Computed values

## hexagonal Na3P (space group P63/mmc)
r²SCAN+SOC results
remark: The undoped crystal's own electrons and holes change the coefficient by 10 μV/K or more up to 10¹⁸ per cm³ at 900 K, and the second set's often at heavier doping and lower temperature too. Those values hang on the gap, and on giving electrons and holes the same relaxation time. r2SCAN usually makes a gap too narrow. HSE06 gives these bands a gap of 1.08 eV
thermoelectric power of the undoped crystal at 600 K with density-of-states scattering: -752 uV/K
thermoelectric power of the undoped crystal at 900 K with density-of-states scattering: -476 uV/K

## IrSF (space group P3m1)
r²SCAN+rVV10 and r²SCAN results
position of the strongest infrared absorption band: 249 cm⁻¹
highest infrared intensity among the vibrational modes: 831 km/mol
total intensity of the IR-active modes: 1065 km/mol
maximum polar-mode LO frequency ω$_{LO}$: 473 cm⁻¹

## InTeO$_3$F (space group P2$_1$/c), hole carriers
HSE06+SOC results
thermopower S with 1e+18 carriers/cm³ at 900 K: 801 uV/K
thermopower S with 1e+19 carriers/cm³ at 900 K: 602 uV/K
thermopower S with 1e+20 carriers/cm³ at 900 K: 404 uV/K
thermopower S with 1e+21 carriers/cm³ at 900 K: 212 uV/K

## BaCu2V2O8 (space group I-42d), at 300 K
r2SCAN meta-GGA results
lattice thermal conductivity (κ$_l$) along [100]: 1.3 W/mK
phonon thermal conductivity along b: 1.3 W/mK
κ$_L$ along c: 2.7 W/mK

## Al$_2$Ag$_2$Se$_3$S (space group C2)
HSE06 hybrid DFT results
ε$_{inf}$: 5.63
n: 2.37
refractive index anisotropy (Δn): 0.072
R (below E$_g$): 0.166
electronic dipole polarizability: 27.4 Å³ per formula unit

## Pt$_2$RbSe$_3$ (space group R$\bar{3}$m)
r²SCAN+rVV10 results
distance between the nearest platinum and selenium atoms: 2.45 angstrom
distance between the nearest rubidium and platinum atoms: 3.41 angstrom

## MgZrPd2Sb2 (space group I-42d)
r2SCAN meta-GGA results
remark: signs depend on the cell's orientation
piezoelectric stress constant (e$_{14}$): 0.23 C/m²
piezoelectric stress constant (e$_{36}$): 0.27 C/m²

## KMnCO$_3$F (space group P$\bar{6}$c2)
r²SCAN+U results
formation energy relative to the convex hull: 0.0 meV per atom
theoretical density: 3.00 g/cm^3

## Y$_{13}$La$_3$O$_{24}$ (space group C2), conduction electrons
r²SCAN+SOC results
thermopower S with 1e+18 carriers/cm³ at 300 K: -434 uV/K
thermopower S with 1e+19 carriers/cm³ at 300 K: -242 uV/K
thermopower S with 1e+20 carriers/cm³ at 300 K: -86 uV/K
thermopower S with 1e+21 carriers/cm³ at 300 K: -6 uV/K

## Ca2BiVO6 (space group Cmc21)
r2SCAN meta-GGA results
highest lattice vibrational frequency: 876 cm⁻¹
maximum longitudinal phonon frequency at the Gamma point: 876 cm⁻¹
mean phonon frequency: 339 cm⁻¹
Debye temperature θ$_D$ from the average phonon frequency: 649 K
maximum phonon gap width Δω$_{max}$: 217 cm⁻¹
zero-point energy: 63.0 meV per atom

## CdMgO$_2$ (space group R$\bar{3}$m)
r2SCAN meta-GGA results
position of the strongest infrared absorption band: 318 cm⁻¹
highest infrared intensity among the vibrational modes: 1557 km/mol
total intensity of the IR-active modes: 2546 km/mol
maximum polar-mode LO frequency ω$_{LO}$: 599 cm⁻¹

## A15 IrNb$_3$
r2SCAN meta-GGA results
one-dimensional rms displacement of Nb atoms at 298 K: 0.059 angstrom
one-dimensional rms displacement of Ir atoms at 298 K: 0.060 angstrom

## SrNb2O6 (space group C2/m), holes
HSE06+SOC results
thermopower S with 1e+18 carriers/cm³ at 300 K: 709 uV/K
thermopower S with 1e+19 carriers/cm³ at 300 K: 511 uV/K
thermopower S with 1e+20 carriers/cm³ at 300 K: 320 uV/K
thermopower S with 1e+21 carriers/cm³ at 300 K: 162 uV/K

## ordered Ge$_{0.4375}$Si$_{0.5625}$ (space group P1), conduction electrons
r²SCAN+SOC results
remark: The undoped crystal's own electrons and holes change the coefficient by 10 μV/K or more up to 10¹⁸ per cm³ at 600 K and up to 10¹⁹ at 900 K, and the second set's often at heavier doping and lower temperature too. Those values hang on the gap, and on giving electrons and holes the same relaxation time. r2SCAN usually makes a gap too narrow. HSE06 gives these bands a gap of 1.00 eV
thermopower S with 1e+18 carriers/cm³ at 600 K: -592 uV/K
thermopower S with 1e+19 carriers/cm³ at 600 K: -407 uV/K
thermopower S with 1e+20 carriers/cm³ at 600 K: -216 uV/K
thermopower S with 1e+21 carriers/cm³ at 600 K: -74 uV/K

## trigonal Te (space group P3121)
r2SCAN meta-GGA results
CBM shift per unit temperature at 300 K excluding lattice expansion: -0.21 meV/K
zero-point shift ΔE$_{CBM}$ excluding lattice expansion: -14 meV
conduction band edge shift at 300 K (fixed lattice): -65 meV

## ordered Ba$_{0.75}$Ca$_{0.25}$F$_2$ (space group I4/mmm), at 300 kelvin
r2SCAN meta-GGA results
3rd-order/2nd-order force ratio in percent for thermal displacements with classical statistics: 22
100 × τ$_{4ph}$⁻¹/τ$_{total}$⁻¹ for heat-carrying modes: 9
wave-like tunneling share of κ$_L$ in percent: 12

## β-NaFeO2-type InLiSe$_2$
r²SCAN and r²SCAN+rVV10 results
ε$_s$: 8
observed: static permittivity 8.5 (orthorhombic)

## Bi$_4$Ba$_7$O (space group C2/m), hole carriers
r²SCAN+SOC results
remark: The undoped crystal's own electrons and holes change the coefficient by 10 μV/K or more up to 10¹⁸ per cm³ at 600 K and up to 10¹⁹ at 900 K, and the second set's often at heavier doping and lower temperature too. Those values, of which some even have their sign reversed, hang on the gap, and on giving electrons and holes the same relaxation time. r2SCAN usually makes a gap too narrow. HSE06 gives these bands a gap of 1.09 eV
thermopower S with 1e+18 carriers/cm³ at 300 K: 637 uV/K
thermopower S with 1e+19 carriers/cm³ at 300 K: 439 uV/K
thermopower S with 1e+20 carriers/cm³ at 300 K: 244 uV/K
thermopower S with 1e+21 carriers/cm³ at 300 K: 61 uV/K

## CoK$_2$S$_2$ (space group Ibam)
HSE06 hybrid DFT results
ε$_{inf}$: 3.77
n: 1.94
refractive index anisotropy (Δn): 0.251
R (below E$_g$): 0.103
electronic dipole polarizability: 14.4 Å³ per formula unit

## VZr$_2$Ba$_3$O$_9$ (space group C2/m), at 600 kelvin
r²SCAN+U results
frequency below which phonons contribute 50% of κ$_L$: 79 cm⁻¹
frequency below which phonons contribute 90% of κ$_L$: 275 cm⁻¹

## Au$_3$CsS$_2$ (space group P$\bar{3}$m1)
r²SCAN+SOC results
thermoelectric power of the undoped crystal at 900 K with density-of-states scattering: -503 uV/K

## Sc$_2$CdS$_4$ thiospinel, conduction electrons
r²SCAN+SOC results
(PF/τ)_max (300 K): 2.2 ×10¹⁰ W/(m K² s)
(PF/τ)_max (600 K): 5.9 ×10¹⁰ W/(m K² s)
(PF/τ)_max (900 K): 11 ×10¹⁰ W/(m K² s)

## ordered GaSb$_{0.25}$As$_{0.75}$ (space group P$\bar{4}$3m), hole carriers
HSE06+SOC results
maximum PF/τ at 300 K with a Seebeck coefficient of at least 100 μV/K in magnitude: 4.8 ×10¹⁰ W/(m K² s)
maximum PF/τ at 600 K with a Seebeck coefficient of at least 100 μV/K in magnitude: 18 ×10¹⁰ W/(m K² s)
maximum PF/τ at 900 K with a Seebeck coefficient of at least 100 μV/K in magnitude: 42 ×10¹⁰ W/(m K² s)

## PdF$_3$ (space group R$\bar{3}$c)
r2SCAN meta-GGA results
remark: In frozen waves, with the same functional and other k-points, the mode nearest to the one at 531i cm⁻¹ lies at 493i, so that frequency is doubtful; In frozen waves, with the same functional and other k-points, the mode nearest to the one at 197i cm⁻¹ lies at 111i, so that frequency is doubtful
linear strain along a (%) per 1% increase in volume: 0.54
Δc/c (%) per 1% ΔV/V: -0.08

## PbB2O3F2 (space group P31m), at 600 K
r2SCAN meta-GGA results
frequency below which phonons contribute 50% of κ$_L$: 69 cm⁻¹
frequency below which phonons contribute 90% of κ$_L$: 638 cm⁻¹

## BN (space group P6$_3$/mmc), hole carriers
HSE06+SOC results
(PF/τ)_max (300 K): 8.4 ×10¹⁰ W/(m K² s)
(PF/τ)_max (600 K): 24 ×10¹⁰ W/(m K² s)
(PF/τ)_max (900 K): 46 ×10¹⁰ W/(m K² s)

## HfSc$_2$S$_5$ (space group Cmcm), conduction electrons
HSE06+SOC results
thermopower S with 1e+18 carriers/cm³ at 600 K: -646 uV/K
thermopower S with 1e+19 carriers/cm³ at 600 K: -448 uV/K
thermopower S with 1e+20 carriers/cm³ at 600 K: -262 uV/K
thermopower S with 1e+21 carriers/cm³ at 600 K: -133 uV/K

## Ag$_2$Se (space group P2$_1$2$_1$2$_1$)
r²SCAN+SOC results
remark: The undoped crystal's own electrons and holes change the coefficient by 10 μV/K or more up to 10²⁰ per cm³ at 300 K, up to 10²⁰ at 600 K and up to 10²¹ at 900 K, and the second set's often at heavier doping and lower temperature too. Those values, of which some even have their sign reversed, hang on the overlap, and on giving electrons and holes the same relaxation time. r2SCAN can close a real gap. HSE06 gives these bands no gap
intrinsic electrical conductivity divided by the relaxation time at 300 K: 3.0 ×10¹⁸ per Ω m s
intrinsic electrical conductivity divided by the relaxation time at 600 K: 5.4 ×10¹⁸ per Ω m s
intrinsic electrical conductivity divided by the relaxation time at 900 K: 8.3 ×10¹⁸ per Ω m s

## AsP2O7 (space group P1)
r2SCAN meta-GGA results
remark: signs depend on the cell's orientation
purely electronic Pockels coefficient r11: 0.88 pm/V
purely electronic Pockels coefficient r31: 1.84 pm/V
purely electronic Pockels coefficient r53: 1.81 pm/V
purely electronic Pockels coefficient r21: 0.51 pm/V
purely electronic Pockels coefficient r43: 0.47 pm/V
purely electronic Pockels coefficient r33: -0.28 pm/V

## chalcopyrite AlCuS$_2$ (space group I$\bar{4}$2d)
r2SCAN meta-GGA results
remark: without LO-TO splitting
highest-frequency Γ mode without LO–TO splitting: 442 cm⁻¹
observed: highest zone-centre phonon 446 cm⁻¹ (single crystal, 300 K, Raman scattering)

## Sr2NH (space group R-3m), electrons
r²SCAN+SOC results
thermopower S with 1e+18 carriers/cm³ at 300 K: -550 uV/K
thermopower S with 1e+19 carriers/cm³ at 300 K: -354 uV/K
thermopower S with 1e+20 carriers/cm³ at 300 K: -170 uV/K
thermopower S with 1e+21 carriers/cm³ at 300 K: -54 uV/K

## V$_2$HoK$_3$O$_8$ (space group P$\bar{3}$m1), conduction electrons
r²SCAN+SOC results
(PF/τ)_max (300 K): 9.4 ×10¹⁰ W/(m K² s)
(PF/τ)_max (600 K): 21 ×10¹⁰ W/(m K² s)
(PF/τ)_max (900 K): 27 ×10¹⁰ W/(m K² s)